Computed values

[MACE-MPA-0 (machine-learned potential)] Hg₂ZrHf (space group P4mm) (remark: without LO-TO splitting): highest phonon wavenumber at q = 0 (without LO–TO splitting) = 165 cm^-1
[GFN1-xTB (tight binding)] WNbSSe₃ (space group P3m1), biaxially strained by -0.8% in the (0001) plane (remark: doubtful: it relaxed to a cell whose proportions differ from the given one's by over 8%; without LO-TO splitting): highest phonon wavenumber at q = 0 (without LO–TO splitting) = 336 cm^-1
[DFT-PBEsol] Ge4Si3C (space group Pm) (remark: without LO-TO splitting): highest phonon wavenumber at q = 0 (without LO–TO splitting) = 600 cm^-1
[HISS] AlHfC₂ (space group P4/mmm) (remark: without LO-TO splitting): highest phonon wavenumber at q = 0 (without LO–TO splitting) = 680 cm^-1
[PET-OMAD-S (machine-learned potential)] TiHf₃C₄ (space group Pm3̄m) (remark: without LO-TO splitting): highest phonon wavenumber at q = 0 (without LO–TO splitting) = 593 cm^-1
[PET-OMAD-S (machine-learned potential)] Sc₃As₂S (space group P3̄m1), (0001)-plane biaxial strain: +3.6%, cell clamped out of plane (remark: without LO-TO splitting): highest phonon wavenumber at q = 0 (without LO–TO splitting) = 275 cm^-1
[DFT-r2SCAN] rocksalt titanium carbide, +1% [110] uniaxial strain (remark: without LO-TO splitting): highest phonon wavenumber at q = 0 (without LO–TO splitting) = 516 cm^-1
[r2SCAN+rVV10] Pd2Si (space group Fm-3m) (remark: without LO-TO splitting): highest phonon wavenumber at q = 0 (without LO–TO splitting) = 326 cm^-1
[DFT-r2SCAN] chalcopyrite CuGaSe2 (space group I-42d), at 0.5 GPa (remark: without LO-TO splitting): highest phonon wavenumber at q = 0 (without LO–TO splitting) = 251 cm^-1 [experimental value: CuGaSe2 (chalcopyrite, I-42d) at ambient pressure: highest zone-centre phonon = 273 cm⁻¹ (single crystal, E mode, Raman)]
[HISS] Sc2RhNi (space group P4/mmm) (remark: without LO-TO splitting): highest phonon wavenumber at q = 0 (without LO–TO splitting) = 329 cm^-1
[DFT-r2SCAN] InLaTe₂ (space group R3m), uniaxial strain ∥ [112̄0]: +2%, transverse dimensions constant (remark: without LO-TO splitting): highest phonon wavenumber at q = 0 (without LO–TO splitting) = 130 cm^-1
[DFT-r2SCAN] Al₅GaPAs₅ (space group P3m1), biaxially strained by +1.2% in the (0001) plane (remark: without LO-TO splitting): highest phonon wavenumber at q = 0 (without LO–TO splitting) = 438 cm^-1
[r2SCAN+D3(BJ)] SeAt (space group P-1) (remark: without LO-TO splitting): highest phonon wavenumber at q = 0 (without LO–TO splitting) = 251 cm^-1
[DFT-r2SCAN] CrAlH6 (space group R-3) (remark: without LO-TO splitting): highest phonon wavenumber at q = 0 (without LO–TO splitting) = 2029 cm^-1
[DFT-PBEsol] LaHSe₂ (space group P2₁/m), using the LaHS₂ cell parameters (remark: without LO-TO splitting): highest phonon wavenumber at q = 0 (without LO–TO splitting) = 2256 cm^-1
[MACE-MPA-0 (machine-learned potential)] AgRbS (space group P6̄m2) (remark: without LO-TO splitting): highest phonon wavenumber at q = 0 (without LO–TO splitting) = 167 cm^-1
[DFT-PBEsol] TiNb2Mn3 (space group P4/mmm), +1% uniaxial strain along [100] (remark: without LO-TO splitting): highest phonon wavenumber at q = 0 (without LO–TO splitting) = 329 cm^-1
[DFT-PBEsol] Al₃GaP₃As (space group Pm) (remark: without LO-TO splitting): highest phonon wavenumber at q = 0 (without LO–TO splitting) = 430 cm^-1
[DFT-PBEsol] AgCdPO4 (space group I-4) (remark: without LO-TO splitting): highest phonon wavenumber at q = 0 (without LO–TO splitting) = 981 cm^-1
[DFT-r2SCAN] tantalum pentoxide (Ta₂O₅) (space group Cmmm) (remark: without LO-TO splitting): highest phonon wavenumber at q = 0 (without LO–TO splitting) = 859 cm^-1
[HSE06+D3(BJ)] 1T-VS2 (space group P-3m1), -1.2% uniaxial strain along [11-20] (remark: without LO-TO splitting): highest phonon wavenumber at q = 0 (without LO–TO splitting) = 446 cm^-1 [experimental value: unstrained VS2 (P-3m1): highest zone-centre phonon = 390 cm⁻¹ (powder, 5 K, far-infrared absorption in a CsI pellet)]
[DFT-PBEsol] NiAs-type CrTe (space group P63/mmc) (remark: without LO-TO splitting): highest phonon wavenumber at q = 0 (without LO–TO splitting) = 227 cm^-1
[SevenNet-0 (machine-learned potential)] IrBaGe (space group P4/nmm) (remark: without LO-TO splitting): highest phonon wavenumber at q = 0 (without LO–TO splitting) = 228 cm^-1
[DFT-r2SCAN] NaGeCl3 (space group R3c) (remark: without LO-TO splitting): highest phonon wavenumber at q = 0 (without LO–TO splitting) = 310 cm^-1